First-principles data

[PBE+D3(BJ)] ice VIII (H2O) (I41/amd), under biaxial strain of -0.5% in the (001) plane: mean atomic volume = 6.2 Å³ per atom [expt.: unstrained H2O (I41/amd): volume 6.20 Å³/atom (diffraction)]
[GFN1-xTB (tight binding)] HfSi2N4 (Pm), under uniaxial strain of -2% in the [010] direction: mean atomic volume = 12.5 Å³ per atom
[DFT (PBEsol)] LiCdAuSn (F-43m): mean atomic volume = 18.8 Å³ per atom
[DFT (PBE)] Zn3AsBi (Cmme): mean atomic volume = 24.3 Å³ per atom
[PBEsol+D3(BJ)] LiInO2 (I41/amd), under biaxial strain of -3% in the (001) plane: mean atomic volume = 10.5 Å³ per atom
[DFT (PBEsol)] WMo2N3 (P-3m1), under biaxial strain of +0.8% in the (0001) plane: mean atomic volume = 10.0 Å³ per atom
[DFT (PBE)] TiCo2Be (Fm-3m): mean atomic volume = 10.9 Å³ per atom
[DFT (PBE)] ScGaN2 (P4/mmm): mean atomic volume = 10.8 Å³ per atom
[DFT (PBEsol)] Nb2CN (R-3m), -0.5% biaxial strain in the (10-10) plane: mean atomic volume = 10.7 Å³ per atom
[PBE+U] TbSeVO6 (P-31c): mean atomic volume = 12.4 Å³ per atom
[DFT-LDA] AlB5As6 (P-6m2): mean atomic volume = 18.9 Å³ per atom
[PET-OMAD-S (machine-learned potential)] BaSrTi2O6 (Fm-3m) (remark: doubtful: the cells may differ in a second way, such as a distortion that only some of them made, so their differences needn't come from the stated change): mean atomic volume = 12.2 Å³ per atom